{"formula": "chalcopyrite AgGaS2", "sg": "I-42d", "case": "on the r2SCAN structure", "experimental value": "band gap = 2.7 eV (300 K, thermal gap)", "xc": "LC-ωPBE", "calculated band gap [eV]": 7.17}
{"formula": "ilmenite-type manganese(II) titanate", "xc": "HSE06", "remark": "the highest of several in any direction", "LO phonon at Γ [cm⁻¹]": 768}
{"formula": "orthoferrite YFO", "xc": "r²SCAN+D3", "remark": "the highest of several in any direction; with HSE06's ε∞", "LO phonon at Γ [cm⁻¹]": 696}
{"formula": "hexagonal Ga1 N1 Ti2", "sg": "P6₃/mmc", "xc": "PBE+D3", "elastic constant C33 [GPa]": 307, "elastic constant C44 [GPa]": 133, "elastic constant C66 [GPa]": 120}
{"formula": "CsBi3Se5", "sg": "Pnma", "xc": "AM05", "formation energy [eV per atom]": -0.58}
{"formula": "rhombohedral rubidium metaborate (RbBO₂)", "sg": "R3̄c", "experimental value": "formation enthalpy = -971 kJ/mol (298 K)", "xc": "BLYP", "formation energy [eV per atom]": -2.39}
{"formula": "rock-salt caesium hydride", "experimental value": "band gap = 4.4 eV (at zero pressure)", "xc": "HSE06+D3", "calculated band gap [eV]": 3.17}
{"formula": "orthorhombic cesium tetrachlorocuprate(II) (Cs₂CuCl₄)", "sg": "Pnma", "experimental value": "a = 9.753, b = 7.609, c = 12.394 Å (powder XRD, on the paper's own axes)", "xc": "rev-vdW-DF2", "lattice constant a [Å]": 9.727, "lattice constant b [Å]": 7.529, "lattice constant c [Å]": 12.236}
{"formula": "orthorhombic indium monoiodide (InI)", "sg": "Cmcm", "xc": "revPBE+D3", "calculated band gap [eV]": 1.07}
{"formula": "orthorhombic Ag1 Cd2 Ga1 S4", "sg": "Pmn2₁", "experimental value": "volume = 23.30 Å³/atom (293 K, diffraction)", "xc": "r2SCAN", "volume [Å³ per atom]": 23.4}
{"formula": "SrCrO4", "sg": "P21/c", "experimental value": "volume = 14.26 Å³/atom (diffraction)", "xc": "PBEsol", "volume [Å³ per atom]": 14.1}
{"formula": "ZnAs", "sg": "Pbca", "case": "on the r2SCAN structure", "xc": "LC-ωPBE", "calculated least direct gap [eV]": 5.51}